Calculated properties

Experiment gives BrCu (F-43m) a volume of 23.09 Å³/atom (diffraction).
Task: estimate the r²SCAN+rVV10 result for BrCu-IV.
Answer: average volume per atom 21.4 Å3/atom

Q: What does GLLB-SC give for MgZn5O6 [P31m] (-0.75% biaxial strain in the (0001) plane)?
A: The calculated minimum vertical band gap is 2.894 eV.

Q: What does PET-OMat-S (machine-learned potential) give for In3Al2NSb4 [R3m]?
A: The Voigt–Reuss–Hill shear modulus is 13.72 GPa, the E_VRH is 37.28 GPa, the C11 is 56.80 GPa, the C12 is 42.10 GPa, the C13 is 27.09 GPa and the C33 is 91.50 GPa.

Q: What does DFT-PBE give for a sheet of Cl2N2SbV?
A: The density of states within about 0.2 eV of the Fermi energy is 0.378 states/eV per atom.

Task: estimate the DFT-PBEsol result for monoclinic Ge2N4Si [Cc, No. 9] (at 16 GPa) (remark: doubtful).
Answer: hole effective mass (harmonic mean over directions) 1.263 mₑ

Task: estimate the SevenNet-0 (machine-learned potential) result for tetragonal IrO6SnSr2 [P4/mmm, No. 123].
Answer: lowest optical phonon frequency at Γ (imaginary shown as negative) -77.15 cm-1

Q: What does DFT-PBEsol give for tetragonal Ba2HfO6Pb [P4/mmm, No. 123]?
A: The calculated minimum vertical band gap is 0.847 eV.

Q: What does optB88-vdW give for a sheet of S2W (on the lattice of WSe2)?
A: The ionisation energy is 5.65 eV.

Task: estimate the rev-vdW-DF2 result for a sheet of PSnTe2Ti.
Answer: vacuum work function 4.30 eV

Task: estimate the DFT-PBEsol result for trigonal N3Nb2Ta [P-3m1, No. 164].
Answer: average volume per atom 10.5 Å3/atom

Q: What does DFT-PBE give for triclinic ordered Sn0.25Ge0.25Si0.5O2 [P1, No. 1]?
A: The average volume per atom is 17.7 Å3/atom.

Task: estimate the DFT-HSE06 result for a sheet of Bi2InSbTe6 (+1% biaxial strain in its plane).
Answer: calculated minimum vertical band gap 1.259 eV

Task: estimate the DFT-PBE result for rhombohedral AlIn2N7Sc4 [R3m, No. 160] (+1.5% uniaxial strain along [0001], other dimensions held).
Answer: calculated minimum vertical band gap 1.656 eV

Q: What does rev-vdW-DF2 give for tetragonal CoO3Sb [P4mm, No. 99] (+1.6% biaxial strain in the (001) plane, other dimensions held)?
A: The magnetic moment per atom is 0.00 μ_B/atom.

Measurements on Bi2O3 (α, monoclinic, P21/c) find a band gap of 2.8 eV.
Task: estimate the DFT-PBEsol result for ε-Bi2O3.
Answer: calculated VBM–CBM gap 2.24 eV

Q: What does DFT-PBEsol give for hexagonal C2SiTi [P63mc, No. 186] (on the lattice of NbSiC2)?
A: The average distance from each atom to its closest neighbor is 1.956 Å and the mean bond length between the Ti site and its 4 nearest neighbours is 2.048 Å.